delafossite silver indium oxide, Sc substituting for Ag (Sc_Ag), substituted fraction x = 1/7 by BLYP → calculated maximum bandgap in the neighbourhood of the Fermi energy 0.529 eV, calculated HOMO-LUMO gap 0.101 eV; vs measured: undoped AgInO2 (3-layer polytype, R-3m): band gap 2.05 eV (powder, diffuse reflectance)